Simulation summary

We ran PBE+D3(BJ) on Sb2Se2Te [R3m, no. 160] (-2% biaxial strain in the (0001) plane) and found that its V/N is 27.3 Å³ per atom. When unstrained Sb2Se2Te (R3m) is measured, the volume is 28.79 Å³/atom (diffraction). When In3Al2As2Sb3 [Imm2, no. 44] is calculated with PBE, the V/N is 31.1 Å³ per atom. When copper (at 8 GPa) is calculated with r²SCAN+D3(BJ), the V/N is 10.8 Å³ per atom. In the lab, Cu (Fm-3m) at ambient pressure shows a volume of 11.81 Å³/atom (diffraction). We ran PET-OMat-S (machine-learned potential) on cesium silver antimony iodide [P4/mmm, no. 123] (at 4 GPa) and found that its V/N is 38.6 Å³ per atom. We ran PBE on LaScO3 [C2/m] and found that its V/N is 14.4 Å³ per atom. In experiments on LaScO3 (Pnma), the volume is 13.31 Å³/atom (diffraction). We ran r2SCAN on barium manganite [R3m, no. 160] (+3% biaxial strain in the (0001) plane) and found that its V/N is 13.5 Å³ per atom. Experimentally, unstrained BaMnO3 (P63/mmc) has a volume of 13.54 Å³/atom (diffraction). We ran PET-OMAD-S+D3(BJ) (machine-learned potential) on strontium titanate [P4/mbm, no. 127] (-0.8% biaxial strain in the (110) plane) and found that its V/N is 11.4 Å³ per atom. In experiments on unstrained SrTiO3 (Pm-3m), the volume is 11.91 Å³/atom (diffraction). We ran Stillinger-Weber (force field) on zinc selenide (-0.5% biaxial strain in the (001) plane) and found that its V/N is 22.7 Å³ per atom. In the lab, unstrained ZnSe (F-43m) shows a volume of 22.55 Å³/atom (diffraction). When HfZr3O8 [P-4m2, no. 115] (+0.8% biaxial strain in the (001) plane) is calculated with PW91, the V/N is 11.7 Å³ per atom. We ran PBEsol on Sr2BiTaO6 [Amm2, no. 38] (+1% biaxial strain in the (010) plane) and found that its V/N is 16.6 Å³ per atom. When HZO [P-4m2, no. 115] (-1.2% biaxial strain in the (100) plane) is calculated with PBE, the V/N is 11.2 Å³ per atom. When Sr2HfSnO6 [P4/mmm, no. 123] (at 6 GPa) is calculated with PBE, the V/N is 13.6 Å³ per atom. When HfWO5 [Pmn21, no. 31] (-0.5% biaxial strain in the (010) plane) is calculated with PET-OMat-S (machine-learned potential), the V/N is 14.5 Å³ per atom. When Ga4Se3S [P3m1, no. 156] is calculated with rev-vdW-DF2, the V/N is 24.2 Å³ per atom. We ran PET-OMAD-S (machine-learned potential) on YScInN3 [P3m1, no. 156] and found that its V/N is 12.6 Å³ per atom. We ran GFN1-xTB (tight binding) on B8N7P [Pm, no. 6] (-0.8% uniaxial strain along [010]) and found that its V/N is 6.6 Å³ per atom. When Ga3PAsSb [P3m1, no. 156] is calculated with PET-MAD-S 1.6 (machine-learned potential), the V/N is 23.9 Å³ per atom. We ran MACE-MPA-0+D3(BJ) (machine-learned potential) on silver tetrachlorogallate [C2/m, no. 12] and found that its V/N is 23.7 Å³ per atom. When Sc2Sb2SeSTe4 [Imm2, no. 44] is calculated with PBE, the V/N is 28.7 Å³ per atom. When Cs3PdF5 [P4/mbm] is calculated with r2SCAN, the V/N is 22.9 Å³ per atom. We ran PBE on Zr4GaAlC2 [P-6m2, no. 187] and found that its V/N is 17.3 Å³ per atom. We ran rev-vdW-DF2 on ScNbSe2Te2 [P-6m2, no. 187] and found that its V/N is 25.7 Å³ per atom. When Cs3BrI2 [P4/mmm, no. 123] (+0.5% biaxial strain in the (001) plane) is calculated with LDA, the V/N is 41.1 Å³ per atom. When niobium arsenide [I41md, no. 109] is calculated with PBEsol, the V/N is 17.2 Å³ per atom. In experiments on it, the volume is 17.39 Å³/atom (diffraction). When Mg5CdO6 [Cm, no. 8] is calculated with MACE-MPA-0 (machine-learned potential), the V/N is 12.0 Å³ per atom. When wurtzite cadmium telluride (started as Cmc21) is calculated with PBE, the V/N is 35.9 Å³ per atom. Experimentally, CdTe (F-43m) has a volume of 34.01 Å³/atom (diffraction). We ran rev-vdW-DF2 on Pb2Si3C4Ge [P3m1, no. 156] (+0.75% biaxial strain in the (0001) plane) and found that its V/N is 15.3 Å³ per atom. When aluminum nitride (at 2.5 GPa) is calculated with MEAM (force field), the V/N is 10.3 Å³ per atom. In the lab, AlN (P63mc) at ambient pressure shows a volume of 10.43 Å³/atom (diffraction). We ran rSCAN on tetragonal hafnium oxide (-2% biaxial strain in the (001) plane) and found that its V/N is 10.6 Å³ per atom. Measurements on unstrained HfO2 (P21/c) find a volume of 11.53 Å³/atom (diffraction). When AgCu2Co [P-6m2, no. 187] is calculated with PET-OMat-S (machine-learned potential), the V/N is 13.3 Å³ per atom. When beta-silver iodide is calculated with GFN1-xTB (tight binding), the V/N is 36.0 Å³ per atom. Measurements on it find a volume of 34.03 Å³/atom (diffraction). We ran revPBE on RuCo2NiSi8 [C2/m, no. 12] (-0.5% biaxial strain in the (010) plane) and found that its V/N is 13.7 Å³ per atom.